Q: What does RPA@r2SCAN give for C2 W1 in R-3m, No. 166?
A: The heat of formation is 1.06 eV atom⁻¹.

Q: What does HSE give for Ba3 S1 Se2 in Immm, No. 71 (under +1.5% shear between [001] and [100])?
A: The calculated VBM–CBM gap is 2.89 eV.

Q: What does r²SCAN give for Ba2 H1 I1 O1 in P-1, No. 2 (ordered, space group P-1, 43% unlike pairs)?
A: The relative energy E_rel (reference: C2/m ordering) is -5.174 meV/atom.

Task: estimate the GGA-PBEsol result for In6 N2 P3 Sb1 in Pm, No. 6 (biaxial ε_∥ = +0.5%, (010) plane).
Answer: density of states within about 0.4 eV of the Fermi energy 0.117 states/eV per atom, E(ε) − E(0) 0.431 meV/atom and ⟨σ_∥⟩ (tension positive) 0.694 GPa

Task: estimate the GGA-PBEsol result for Mn1 O3 Ti1 in R3c, No. 161 (external pressure of 10 GPa).
Answer: calculated VBM–CBM gap 0.59 eV

Q: What does rev-vdW-DF2 give for Sc2S2Se in R3m?
A: The heat of formation is -1.92 eV atom⁻¹.

Q: What does r²SCAN give for Cd2 Se1 Te3 Zn2 in Amm2, No. 38?
A: The density is 5.616 g cm⁻³, the mean NN distance is 2.624 Å, the unit-cell edge length a is 4.378 Å, the unit cell dimension b is 8.798 Å, the lattice parameter c is 12.55 Å and the mean bond length between the Zn site and its 4 nearest neighbours is 2.624 Å.

Q: What does SevenNet-l3i5+D3(BJ) (machine-learned potential) give for C5H8BrIN2OS in P-1?
A: The atomic volume is 12.9 A^3/atom.
Measurements on it find a volume of 13.41 Å³/atom (294 K, diffraction).

Task: estimate the PET-MAD-S 1.6 (machine-learned potential) result for Al2 C1 Hf2 in R-3m, No. 166.
Answer: atomic volume 17.5 A^3/atom

Task: estimate the MACE-MPA-0 (machine-learned potential) result for NbMoB2 in Amm2.
Answer: lowest Γ-point phonon frequency excluding acoustic modes (imaginary reported as negative) 201.3 cm-1

Q: What does HSE give for Hg1 In1 Sb1 in C2/m, No. 12?
A: The calculated VBM–CBM gap is 0.00 eV.

Q: What does mTASK give for La2VAlO6 in P4/mmm?
A: The magnetization M is 0.20 μ_B/atom.

Q: What does HISS give for As1 B4 Ga2 N5 in P3m1, No. 156?
A: The calculated VBM–CBM gap is 0.00 eV.

Task: estimate the HISS result for La1 Mn2 in Fd-3m, No. 227 (remark: not the ground state; doubtful).
Answer: polycrystalline shear modulus in the Voigt-Reuss-Hill approximation 17.65 GPa, isotropic Young's modulus in the Voigt–Reuss–Hill (VRH) scheme 46.35 GPa, elastic stiffness coefficient c11 56.78 GPa, elastic stiffness coefficient c12 33.60 GPa, elastic stiffness coefficient c44 23.40 GPa and Voigt-Reuss-Hill Poisson ratio ν_VRH 0.313

Q: What does rVV10 give for C4H6P10 in P21/c, No. 14?
A: The atomic volume is 16.1 A^3/atom.

Q: What does r²SCAN give for Nb3 Ni2 Si4 Ta1 in Cm, No. 8?
A: The heat of formation is -0.75 eV atom⁻¹.